First-principles data

Task: estimate the DFT-HSE06 result for Cs$_2$LiBiF$_6$ [Fm$\bar{3}$m, no. 225].
Answer: calculated minimum direct band gap 6.84 eV

Q: What does DFT-r2SCAN give for KCuMn$_3$S$_4$ [Cmme, no. 67]?
A: The V/N is 23.5 Å³/atom.

Task: estimate the DFT-r2SCAN result for KCu$_2$IBr$_2$ [P$\bar{4}$m2, no. 115].
Answer: heat of formation -0.81 eV per atom

Q: What does DFT-r2SCAN give for BeAlB [P$\bar{3}$m1, no. 164]?
A: The V/N is 10.2 Å³/atom.

Task: estimate the DFT-PBEsol result for LaLu$_2$Pt$_2$ [P3m1, no. 156].
Answer: V/N 24.2 Å³/atom

Task: estimate the DFT-PBE result for alpha-manganese monoarsenide.
Answer: net magnetization 1.43 μB/atom
Experimentally, MnAs (P63/mmc) has a saturation moment per atom of 1.7 μB (hexagonal NiAs-type, single crystal, 0 K, magnetization).

Task: estimate the r2SCAN+rVV10 result for ordered Cs$_{1.5}$Na$_{1.5}$Sb [P$\bar{4}$m2, no. 115].
Answer: heat of formation -0.52 eV per atom

Q: What does DFT-PBE give for LaOsAs [P4/nmm, no. 129] (nonmagnetic calculation)?
A: The calculated electronic band gap is 0.00 eV.

Task: estimate the r2SCAN+U result for quadruple perovskite GdCu$_3$Fe$_4$O$_{12}$.
Answer: calculated minimum direct band gap 0.39 eV

Task: estimate the DFT-r2SCAN result for Ni$_6$Zn$_2$CN [P4/mmm, no. 123].
Answer: bulk modulus B$_0$ 215 GPa

Task: estimate the DFT-PBEsol result for Eu$_2$CH$_2$ [P$\bar{3}$m1, no. 164].
Answer: energy to promote an f electron to empty band states (Hubbard-I limit) 6.0 eV

Task: estimate the DFT-r2SCAN result for AcAlF$_6$ [R$\bar{3}$m, no. 166].
Answer: r2SCAN electronic dielectric constant 2.40

Q: What does r2SCAN+rVV10 give for NbSeBr$_3$ [C2/c, no. 15]?
A: The ρ is 4.78 g/cm³, the signed distance to the hull of all other phases (positive above) is 6 meV/atom and the cohesion energy is 3.76 eV per atom.

Q: What does DFT-PBE give for RbNbBr6 [C2/c]?
A: The calculated minimum direct band gap is 1.61 eV.

Task: estimate the r2SCAN+U result for Co$_2$P$_4$O$_{13}$ [P2$_1$/m, no. 11].
Answer: V/N 11.8 Å³/atom

Q: What does r2SCAN+U give for Ca$_7$Mn$_3$F$_{20}$ [R$\bar{3}$m, no. 166]?
A: The ρ is 3.56 g/cm³ and the signed distance to the hull of all other phases (positive above) is 14 meV/atom.